Calculated properties

tetragonal Mg₄Sc₅Al [P4/mmm] / HSE (remark: doubtful: it includes the strain energy of another functional's geometry) / formation energy: -0.15 eV per atom
Pb4Sn3S7 [Imm2], neutral Sn-on-S antisite (site 3 of 7), 28-atom cell / vdW-DF-cx / theoretical gap between filled and empty levels: 0.000 eV
hexagonal Y₆NiSn₂ [P6̄2m], neutral Ni antisite on the Sn site, simulation box of 27 atoms / r²SCAN (remark: doubtful) / net spin moment of the cell: 9.412 μB
tetragonal InGaAl₂P₄ [I4̄] / HISS / theoretical widest gap near the Fermi level: 2.648 eV / theoretical gap between filled and empty levels: 2.648 eV
tetragonal RuSn₂ [I4/mcm] / r²SCAN / volume: 19.6 Å³ per atom [measured: volume = 19.37 Å³/atom (diffraction)]
orthorhombic C₂N₂H₅Cl [Cmc2₁], 2D form, 2 monolayers / rSCAN / mean electron effective mass: 3.38 electron masses
orthorhombic RhPt₅ (100) surface [Cmmm], 9.7-Å-thick slab / GGA-PBEsol / density of states within about 0.2 eV of the Fermi level: 1.810 states/eV per atom
Pd5Te [C2/m], (010) surface, 11.9 Å film / r2SCAN+SOC (remark: doubtful: it includes the strain energy of another functional's geometry) / surface energy: 1.47 J/m²